Simulation summary

formula, symmetry, system, method, volume [Å^3/atom], experiment
In2NAs, P3m1, -, MACE-MPA-0 (machine-learned potential), 21.9, -
ordered PbGe₀.₅Si₂.₅, No. 35, +1.6% uniaxial strain along [001], LDA, 24.6, -
zinc-blende hafnium monocarbide, -, -, PBE, 16.0, -
HfVN2, P-6m2, -, PBE, 10.2, -
Zn₂HgCdTe₄, No. 8, +1% uniaxial strain along [010], Stillinger-Weber (force field), 31.1, -
rock-salt yttrium mononitride, -, -, SevenNet-l3i5 (machine-learned potential), 14.9, volume 14.50 Å³/atom (diffraction)
Sn5S4Te, I4/m, -, rVV10, 27.4, -
Ru₃ZrC, No. 221, at 2 GPa, PBEsol, 13.2, -
HgAuPd₂, No. 225, -, SevenNet-l3i5 (machine-learned potential), 17.5, -
layered perovskite MoSr₂O₄, -, at 4 GPa, LDA, 13.2, -
NiCoFe₂, No. 63, -, PET-OMat-S (machine-learned potential), 11.4, -
Fe₂ZnS₄, No. 227, -, PET-OMat-S (machine-learned potential), 16.1, -
AlScBN₃, No. 164, -, r2SCAN, 10.3, -
Pt, Fm-3m, -, PBE, 15.6, volume 15.08 Å³/atom (diffraction)
ordered Ta₀.₅Nb₀.₅N, No. 44, +0.8% biaxial strain in the (001) plane, PET-OMat-S (machine-learned potential), 11.2, -
K₂Ge₂Cl₃Br₃, No. 115, -, LDA, 28.4, -
tetragonal rutile stannic oxide, -, -, PET-MAD-S 1.6 (machine-learned potential), 12.1, volume 11.92 Å³/atom (diffraction)
karrooite (magnesium dititanate), No. 63, +3% biaxial strain in the (001) plane, PET-MAD-S 1.6 (machine-learned potential), 11.8, unstrained MgTi2O5 (Cmcm): volume 11.37 Å³/atom (diffraction)
NbHf₂GeO₈, No. 12, -, PBE, 10.8, -
gallium(III) phosphide, No. 166, -, RPBE+D3, 21.1, GaP (F-43m): volume 20.24 Å³/atom (diffraction)
ZrRb₄Se₄, No. 215, -, PET-OMat-S (machine-learned potential), 39.4, -
GaInNSb, No. 156, -1% biaxial strain in the (0001) plane, MACE-MPA-0 (machine-learned potential), 22.2, -
ordered Ti₀.₅Hf₀.₅O₂, No. 65, -, PBEsol, 11.3, -
Zn₂SbBr, No. 156, +2% uniaxial strain along [1-100], PBE+D3(BJ), 28.9, -
ordered MoS₁.₅Te₀.₅, No. 156, -3% biaxial strain in the (0001) plane, PBE+D3(BJ), 17.9, -
Ti₃Zr₂HfN₆, No. 156, +1% biaxial strain in the (11-20) plane, SevenNet-0 (machine-learned potential), 11.0, -
ordered Cd₀.₅Hg₀.₅Te, No. 156, -1% biaxial strain in the (0001) plane, PBEsol, 33.8, -
FeNbS4, P-6m2, -, rev-vdW-DF2, 17.6, -
LiSr3NbO6, R-3c, -, PW91, 14.3, -
WVZr, No. 74, -, LDA, 16.7, -
Cd₂PI, No. 160, -, PET-OMat-S+D3(BJ) (machine-learned potential), 31.2, -
ordered Si₀.₅Ge₀.₅, No. 156, at 4 GPa, rev-vdW-DF2, 21.0, -